Calculated properties

formula & space group & case & theory & remark & maximum zone-center phonon frequency (no LO-TO splitting) [cm⁻¹] & measured \\
\hline
ordered Li0.5Na1.5O & No. 166 & - & PBEsol & without LO-TO splitting & 778 & - \\
Co1 Pd1 Te4 & No. 10 & - & PET-OMat-S (machine-learned potential) & without LO-TO splitting & 232 & - \\
B2 YZn & Pm-3m & +1% biaxial strain in the (111) plane & r²SCAN & without LO-TO splitting & 150 & - \\
Ga1 P1 & - & lattice parameters set to InP values & PBEsol+D3(BJ) & without LO-TO splitting & 288 & unstrained Ga1 P1 (zinc blende, F-43m): highest zone-centre phonon 367 cm⁻¹ (Raman spectroscopy) \\
I1 O2 P1 Th2 & No. 99 & - & PBEsol & without LO-TO splitting & 485 & - \\
S2 Sn1 & - & two-dimensional (2D) nanosheet, biaxially strained in plane by +1.5% & PBE & without LO-TO splitting & 335 & - \\
CdZnSeTe & R3m & -2.4% biaxial strain in the (10-10) plane & PET-OMat-S (machine-learned potential) & without LO-TO splitting & 206 & - \\
wurtzite ZnS & P63mc & - & PBE & without LO-TO splitting & 323 & ZnS (F-43m): highest zone-centre phonon 277 cm⁻¹ (Raman scattering at room temperature) \\
PtHg2 & P4/mmm & +1.5% uniaxial strain along [110] & PBEsol & without LO-TO splitting & 168 & - \\
Al3 N1 P2 & No. 156 & - & PBEsol & without LO-TO splitting & 668 & - \\
Al2 Lu1 O6 Y1 & No. 164 & (0001)-plane biaxial strain: -2.4% & PBEsol & without LO-TO splitting & 814 & - \\
Ge1 Pd1 Pt3 Si3 & No. 6 & - & PET-OMAD-S (machine-learned potential) & without LO-TO splitting & 386 & - \\